Rh2PdPtO4 (P2/m)
functional: MACE-MPA-0 (machine-learned potential)
volume: 12.5 Å^3/atom

Sr5CaSeTe5 (Cm)
functional: PET-MAD-S 1.6+D3(BJ) (machine-learned potential)
volume: 34.8 Å^3/atom

La8SbPTe6 (C2/m)
functional: DFT (PBEsol)
volume: 32.0 Å^3/atom

Ta2Rh3 (Fdd2)
functional: DFT (PBEsol)
volume: 15.2 Å^3/atom

YScIn2N4 (P4mm)
functional: r2SCAN meta-GGA
volume: 12.9 Å^3/atom

As₃Fe₂Ti₂Zr₂ (Amm2)
functional: PET-OMat-S (machine-learned potential)
remark: doubtful: it relaxed to a cell whose proportions differ from the given one's by over 8%
volume: 15.9 Å^3/atom

Ga₄NP₂Sb (P3m1)
functional: DFT (PBEsol)
volume: 19.7 Å^3/atom

LaRh2Pt3 (Cmmm)
functional: r2SCAN meta-GGA
volume: 18.1 Å^3/atom

MnPd5 (C2/m)
functional: r2SCAN meta-GGA
remark: not the ground state
volume: 14.9 Å^3/atom

BaSrSbI (R3m)
functional: DFT-LDA
volume: 39.4 Å^3/atom

ordered ZrSe₁.₅Te₀.₅ (Cc)
functional: rVV10
volume: 28.4 Å^3/atom

rock-salt zirconium(III) nitride
functional: DFT (PBEsol)
volume: 11.8 Å^3/atom
experiment: volume = 11.99 Å³/atom (diffraction)

Ga₂MgSe₃Te (C2)
functional: r2SCAN meta-GGA
volume: 27.3 Å^3/atom

Co₈NiPd₂ (C2/m)
functional: HSE06 hybrid DFT
remark: doubtful: the cell isn't fully relaxed
volume: 12.7 Å^3/atom

Ba3SrSb4H4 (P1)
functional: PET-OMat-S (machine-learned potential)
volume: 28.6 Å^3/atom

BaBiHMg (P3m1)
functional: DFT (PBEsol)
volume: 25.6 Å^3/atom

ordered Ba₀.₇₅Sr₀.₂₅Si₂ (P3̄m1)
functional: DFT (PBEsol)
volume: 24.2 Å^3/atom

HfPd₆Zn₅ (Cmmm)
functional: r2SCAN meta-GGA
volume: 14.6 Å^3/atom

Ag₂GeSiSr (I4mm)
functional: DFT (PBEsol)
volume: 20.2 Å^3/atom

ordered In₀.₇₅Ga₀.₂₅P₀.₅Sb₀.₅ (R3m)
functional: r²SCAN+D3(BJ)-ATM
volume: 28.4 Å^3/atom

AuBa₂IO₂ (R3̄m)
functional: r2SCAN meta-GGA
volume: 28.8 Å^3/atom

Mn3Ga2Al (Cmmm)
functional: r2SCAN meta-GGA
volume: 13.5 Å^3/atom

ordered Hf₀.₅Ti₂.₅Rh₄In (P2/m)
functional: r2SCAN meta-GGA
volume: 15.5 Å^3/atom

AlCo₅NbPt (Amm2)
functional: PET-OMat-S (machine-learned potential)
volume: 12.5 Å^3/atom

AsInSeZn (R3m)
functional: PET-MAD-S 1.6+D3(BJ) (machine-learned potential)
volume: 25.4 Å^3/atom

CsF₂ (I4/mmm)
functional: SevenNet-l3i5 (machine-learned potential)
remark: doubtful: it relaxed to a cell whose proportions differ from the given one's by over 8%
volume: 23.1 Å^3/atom

Fe4CoNi3B4 (Amm2)
functional: MACE-MPA-0 (machine-learned potential)
volume: 8.9 Å^3/atom

FeCo4Ni4 (I4/mmm)
functional: r2SCAN meta-GGA
volume: 10.7 Å^3/atom

Ba₃Sr₄ (I4/mmm)
functional: PET-MAD-S 1.6 (machine-learned potential)
volume: 58.7 Å^3/atom

AgCl₃K (C2/c)
functional: r2SCAN meta-GGA
volume: 27.8 Å^3/atom

AsCoNb₄ (P4/mcc)
functional: DFT (PBEsol)
volume: 15.9 Å^3/atom

InMg₄Pt₄Zn₃ (P4̄3m)
functional: DFT (PBEsol)
volume: 19.0 Å^3/atom